Within GGA-PBE, ZnSiN2 (P3m1) (+2.4% biaxial strain in the (0001) plane) is found to have a strain along the (0001) plane normal of -0.991 %.
Within PBE+D3(BJ), AlOCl (Pmmn) (+2% uniaxial strain along [100]) is found to have an E(ε) − E(0) of 3.092 meV/atom and a uniaxial stress (+ tensile, − compressive) of 3.381 GPa.
α-MgSO$_4$ was studied in DFT-LDA, where its calculated bandgap energy equals 5.53 eV.
Rh (P6$_3$/mmc) was studied in GFN1-xTB (tight binding), where its wavenumber of the lowest-lying optical phonon at the Brillouin zone centre (negative if imaginary) equals 64.98 cm⁻¹.
ordered Sc$_{0.8}$In$_{0.2}$N (I4/mmm) was studied in HSE06+D3(BJ)-ATM, where its calculated E$_g$ (direct) equals 1.261 eV.
Within GGA-PBE, the Ni-Ag-Cu-Bi compound Ni$_3$AgCu$_2$Bi$_2$ (Pmm2) (-0.8% uniaxial strain along [010]) is found to have a mean atomic volume of 16.3 Å^3/atom.
GaInPSb (R3m) was studied in r2SCAN0, where its calculated bandgap energy equals 1.26 eV.
Measurements on unstrained TiSrO3 (Pm-3m) find a volume of 11.85 Å³/atom (diffraction). Within GGA-PBE, cubic TiSrO$_3$ (Pm$\bar{3}$m) (+3% uniaxial strain along [111]) is found to have a mean atomic volume of 12.4 Å^3/atom.
the Ta-Ru-Ir-Co compound TaRuIrCo (Pmmm) was studied in PET-OMat-S (machine-learned potential), where its formation energy equals -0.38 eV atom⁻¹.
Within PET-OMAD-S (machine-learned potential), Hf$_3$Si$_3$N$_8$ (R$\bar{3}$m) is found to have a formation energy of -1.21 eV atom⁻¹.
AlGa$_6$N$_3$As$_4$ (R3m) was studied in GGA-PBEsol, where its ρ$_{calc}$ equals 5.324 g/cm^3, its mean distance to the closest neighbouring atom equals 2.158 Å, its unit cell dimension a equals 3.655 Å, its c-axis lattice parameter equals 63.63 Å and its mean distance between the nitrogen site and the 4 closest atoms equals 2.113 Å.
ordered TiS$_{1.5}$Te$_{0.5}$ (R$\bar{3}$m) was studied in SevenNet-l3i5 (machine-learned potential), where its polycrystalline shear modulus in the Voigt-Reuss-Hill approximation equals 19.52 GPa, its aggregate Young's modulus Y (VRH) equals 51.18 GPa, its C$_{11}$ equals 62.42 GPa, its C$_{12}$ equals 29.53 GPa, its C$_{13}$ equals 36.38 GPa and its C$_{33}$ equals 83.15 GPa.